DFT results

crystal  space group  functional  largest atomic magnetic moment [μB]  μ_0M_s [T]  abs((N_↑ − N_↓)/(N_↑ + N_↓)) at E_F [%]  energetic preference for ferromagnetism over the lowest-lying alternative ordering [meV per magnetic atom]  observed
Mn₂CoAl  F-43m  r²SCAN  3.38  0.46  70  -111  saturation moment per atom = 0.5 μB (polycrystal, 5 K, SQUID magnetometry)